compound, space group, case, functional, remark, result, observed
HfTe, P4/nmm, -, "the Boltzmann equation for a metal (r2SCAN, scaled by Ziman's formula, with PBEsol's spin-orbit correction)", -, phonon contribution to the resistivity at 77 K from Ziman's formula with the r2SCAN functional and any spin-orbit coupling (SOC) correction 22.74 micro-ohm cm, -
K₃Zn₂F₇, No. 139, -, r2SCAN meta-GGA, -, modulus of elasticity in shear 28 GPa; Young's modulus 74 GPa, -
Hg2GeSiP4, I-4, -, phonons at Γ and the response to a field (r2SCAN), -, low-frequency dielectric constant used as input to AMSET 17.4; effective energy of the polar optical phonons 22 meV, -
Sr₃Pd₂Au₉, No. 71, -, r2SCAN meta-GGA, -, average volume per atom 21.7 Å3/atom, -
SrGa₄Se₇, No. 31, -, r2SCAN+rVV10, -, "aa component of the lattice thermal conductivity tensor at 300 K (BTE with r2SCAN force constants) 0.59 W m-1 K-1; r2SCAN lattice thermal conductivity κL in the b direction at 300 K from the phonon Boltzmann equation 1.22 W m-1 K-1; κL along c at 300 K (r2SCAN-BTE) 1.07 W m-1 K-1; phonon mean free path at which the normalized cumulative κL reaches 0.5 (BTE with r2SCAN, T = 300 K) 17.9 nm; isotopically pure average lattice thermal conductivity at 300 K (r2SCAN, BTE) 0.97 W m-1 K-1; four-phonon contribution to the total scattering rate of heat-carrying phonons at 300 K (BTE, r2SCAN) 14.8 %", -
BaSr₂(PO₄)₂, No. 160, -, r2SCAN meta-GGA, -, heat of formation -3.14 eV per atom, -
WTe2, R3m, -, HSE06+D3, -, calculated bandgap energy 1.07 eV, "WTe2 (1T', 6-layer polytype): band gap = 0.06 eV (quantum spin Hall monolayer on bilayer graphene/6H-SiC, ARPES)"
Tc₂Ge, No. 139, -, anisotropic Eliashberg theory in r2SCAN, -, r2SCAN superconducting critical temperature from the anisotropic Eliashberg equations 3.1 K, -
Ag2In3, P-3m1, -, r2SCAN meta-GGA, -, density 8.13 g cm⁻³; energy relative to competing phases 60 meV per atom; cohesive energy Ec 2.59 eV per atom; total DOS at the Fermi energy 0.33 per eV per atom, -
Ba₄TiO₆, No. 167, -, an optimally tuned hybrid (PBE-based), -, tuned SR EXX fraction 21.7 %; quadratic spread of the Wannier function used to tune the functional 1.76 Å², -
Y₁₂Ni₆In, No. 204, (321) facet, r2SCAN meta-GGA, -, surface energy γ 1.20 J/m^2, -
Tm₂Mn₃Ge₅, No. 128, -, r2SCAN meta-GGA, -, heat of formation -0.47 eV per atom, -
Dy3GaTe2, Immm, -, r2SCAN meta-GGA, 4f moments left out, total magnetic moment per atom 0.00 μB per atom, -
AgAlSnSe₄, No. 82, -, r2SCAN meta-GGA, -, bulk modulus B0 32 GPa, -
Ga₃O₃(AsO₄), No. 160, -, r2SCAN+rVV10, -, average volume per atom 11.5 Å3/atom, -
SnTe₂, No. 122, -, "a calculation of effective masses (r2SCAN on HSE06+D3's structure, without spin-orbit coupling)", -, separation ΔE between the top valence band and the next lower band at the hole band edge 0.11 eV, -
Sc₃IrC₄, No. 12, -, r2SCAN meta-GGA, -, bulk modulus B0 202 GPa, -
Y3TiN4, Cmmm, -, r2SCAN meta-GGA, -, modulus of elasticity in shear 140 GPa; Young's modulus 337 GPa, -
LiFeGe2O6, C2/c, -, r2SCAN+U, -, maximum atomic magnetic moment μ_max 3.98 μ_B; Js 0.00 T; energy of the lowest non-ferromagnetic order relative to the ferromagnetic state -10 meV per magnetic atom, "LiFeGe2O6 (P21/c): ordered moment = 4.48 μB (for Fe, at 1.5 K, by neutron diffraction)"
MgZn₂As₂, No. 164, temperature: 300, r2SCAN+rVV10, -, κL along c at 300 K (r2SCAN-BTE) 2.11 W m-1 K-1, -
Ta₂B, No. 140, (103) facet, r2SCAN meta-GGA, -, surface energy γ 3.30 J/m^2, -
spinel MnFe₂O₄, -, (311) facet, r2SCAN+U, -, surface energy γ 1.44 J/m^2, -
Rb₂Ca₂Be₃F₁₂, No. 198, -, DD-RSH-CAM with spin-orbit coupling, -, calculated bandgap energy 14.01 eV, -
MoBe, No. 221, -, r2SCAN meta-GGA, -, heat of formation 0.23 eV per atom, -
CaBiTaO₅, No. 61, (001) facet, r2SCAN meta-GGA, -, ionization potential 6.52 eV, -
α-LiAlO₂, -, -, r2SCANh, -, heat of formation -3.00 eV per atom, LiAlO2 (phase not stated): formation enthalpy = -284.5 kcal/mol
YMg₁₂, No. 139, -, r2SCAN meta-GGA, -, heat of formation -0.03 eV per atom, -
BiAsS3, P21/c, -, "a photodiode's simulation (drift-diffusion, with HSE06's gap and carriers and r2SCAN's spectrum)", -, bandwidth-efficiency product 0.00 GHz; quantum efficiency at a wavelength of 980 nm 0.00 %, -
Mg₂TeSe, No. 115, -, r2SCAN+rVV10, -, bulk modulus B0 44 GPa, -
N₂O, No. 62, -, optB86b-vdW, -, average volume per atom 15.6 Å3/atom, -
CdIn3Sb3Te, R3m, (01-12) surface, r2SCAN+rVV10, -, surface energy γ 0.53 J/m^2, -
AgCuZnSnSe₄, No. 82, -, r2SCAN+rVV10, -, average volume per atom 24.3 Å3/atom, -